Calculated properties

HSE06 run on antifluorite Mg2Si, +2% biaxial strain in the (001) plane finished: density ρ = 1.945 g/cc, nearest-neighbor distance averaged over all atoms = 2.771 Å, shortest Mg nearest-neighbour distance = 2.771 Å, distance from magnesium to the furthest atom in its first coordination sphere = 2.771 Å, ε⊥ (normal to the (001) plane) = -0.727 %; vs observed: unstrained Mg2Si (fluorite, Fm-3m): density = 1.94 g/cm³ (293 K)
LDA run on VFe4AlSi2 (space group R-3m) (remark: doubtful: the gap is so narrow that the bands may be inverted) finished: CBM effective mass = 1.84 mₑ
SevenNet-l3i5 (machine-learned potential) run on LaGaF6 (space group R-3) (remark: doubtful) finished: Voigt–Reuss–Hill shear modulus = 28.89 GPa, Young's modulus E in the Hill approximation = 77.77 GPa, C11 = 123.7 GPa, C12 = 52.18 GPa, C13 = 76.84 GPa, C33 = 99.10 GPa
r2SCAN run on ScTiIr2 (space group Cmmm) finished: atomic volume = 15.7 Å³/atom
r²SCAN+rVV10 run on GeBi2Te4 (space group R-3m), -1.2% uniaxial strain along [1-100] (remark: without LO-TO splitting) finished: highest-frequency Γ mode without LO–TO splitting = 155 1/cm; vs observed: unstrained GeBi2Te4 (R-3m): highest zone-centre phonon = 152 cm⁻¹ (single crystal, 300 K, Raman scattering)
PBEsol run on LuCuO2 (space group P6_3/mmc) finished: CBM effective mass = 0.65 mₑ
PET-OMat-S+D3(BJ) (machine-learned potential) run on Ca5Se4Te (space group I4/m) finished: C44 = 24.62 GPa, Voigt-Reuss-Hill Poisson ratio ν_VRH = 0.226, aggregate compressional wave velocity VP = 4.795 km s⁻¹, speed of sound (shear waves, polycrystal) = 2.852 km s⁻¹, Debye temperature ΘD from the average sound velocity = 315.0 K
vdW-DF-C09 run on VTaAl6 (space group P4/mmm) (remark: doubtful: the average over energy may be far from the value at the Fermi level itself, and can even change the other way) finished: D(E) averaged from about 0.2 eV below to about 0.2 eV above EF = 0.185 states/eV per atom
SevenNet-l3i5 (machine-learned potential) run on Ti5In (space group P-62m) finished: compression modulus = 107 GPa
LDA run on PbSi5C6 (space group Pmm2) (remark: doubtful) finished: CBM effective mass = 0.30 mₑ
WC run on K2MgTiTe4 (space group I-42m) finished: E_f = -0.83 eV per atom
PBEsol run on Cd2Mg5O7 (space group R3m) finished: CBM effective mass = 0.31 mₑ